First-principles data

formula	space group	system	experimental value	functional	remark	result
tetragonal ordered CuMnAs0.5Sb0.5	P4mm	-	-	r²SCAN	not the ground state	near-Fermi-level density of states (DOS, window half-width ≈ 0.2 eV) 0.465 states/eV per atom; spin polarization ratio near the Fermi energy -36.07 %; maximum local spin moment 3.961 μB
Ga3AlN4	P3m1	-	Ga3AlN4 (alloy, P63mc): band gap = 3.95 eV (film, 106 nm, 300 K, spectroscopic ellipsometry)	HSE06@PBE	-	theoretical smallest valence-to-conduction band gap at the same k-point 3.402 eV
orthorhombic ordered PbS0.25Se0.25Te0.5	Pmm2	+0.8% biaxial strain in the (010) plane	-	r²SCAN	-	theoretical smallest valence-to-conduction band gap at the same k-point 0.737 eV
Th2Sb2TeSe	P21/m	at 3 GPa	-	HSEsol	-	theoretical band gap 0.0 eV
Li3PS2Se2	Fmm2	-	-	HSE03	-	theoretical band gap 2.6 eV
tetragonal MgTiO3	P4mm	-	-	r²SCAN+D3(BJ)-ATM	doubtful	direction-averaged hole mass mh (harmonic mean) 1.381 m₀
orthorhombic ordered Si0.5Ge0.5	Ama2	-1.6% uniaxial strain along [100]	Si0.5Ge0.5 (alloy, amorphous): optical gap = 1.45 eV (film, hydrogenated a-Si,Ge:H, about 50 at.% Ge, glow discharge, Tauc plot)	GFN1-xTB (tight binding)	doubtful: the gap is so narrow that the bands may be crossed or inverted	theoretical band gap 0.1 eV
Sr2Br3I	P-6m2	-	-	LDA	-	volume per atom 45 A^3/atom
orthorhombic ordered Sn0.5Si0.5O2	Cmmm	-1% biaxial strain in the (001) plane	-	PBEsol	-	energy difference ΔE with respect to the unstrained lattice 2.836 meV per atom; mean in-plane stress (negative in compression) -4.342 GPa
orthorhombic ordered Pd2Ge0.5Si0.5	Pmmn	at 4 GPa	-	MACE-MPA-0 (machine-learned potential)	-	volume per atom 15 A^3/atom
AlB2-type LuSi2	-	+0.5% biaxial strain in the (0001) plane	-	r²SCAN	-	near-Fermi-level density of states (DOS, window half-width ≈ 0.2 eV) 0.537 states/eV per atom; mean Fermi velocity ⟨vF⟩ 7.336 10⁵ m/s; energy difference ΔE with respect to the unstrained lattice 0.532 meV per atom; mean in-plane stress (negative in compression) 1.102 GPa
trigonal CaAl2Ge2	P-3m1	-	a = 4.176, c = 7.177 Å (293 K, diffraction)	PBEsol	-	density ρ 3.757 g cm⁻³; nearest-neighbor distance averaged over all atoms 2.629 Å; unit-cell parameter a 4.164 Å; c-axis lattice parameter 7.042 Å; average nearest-neighbor distance at the 4-coordinate Ge site 2.555 Å